DFT results

Within DD-r2SCANH with spin-orbit coupling, Y$_3$GaO$_6$ (No. 36) is found to have a calculated bandgap energy of 6.6 eV. When it is measured, the band gap is 5.49 eV (powder, UV-visible absorption).

Within DFT-HSE06, Cs$_2$Pt (No. 194) is found to have a calculated bandgap energy of 2.6 eV.

Within DFT-HSE06, TiGe$_2$N$_4$ (No. 148) is found to have a calculated bandgap energy of 3.3 eV.

Within DFT-HSE06, SrCa$_2$H$_6$ (No. 164) is found to have a calculated bandgap energy of 1.3 eV.

Within DD-r2SCANH with spin-orbit coupling, Cs$_2$HfF$_6$ (No. 164) is found to have a calculated bandgap energy of 12.8 eV.

CaRhAs (No. 198) was studied in DFT-PBE, where its calculated bandgap energy equals 0.0 eV.

Within DFT-HSE06, RbGeBr$_3$ (No. 161) is found to have a calculated bandgap energy of 2.2 eV. In the lab, RbGeBr3 (perovskite) shows a band gap of 2.74 eV.

LiSrLuN2 (P3m1) was studied in DFT-HSE06, where its calculated bandgap energy equals 3.3 eV.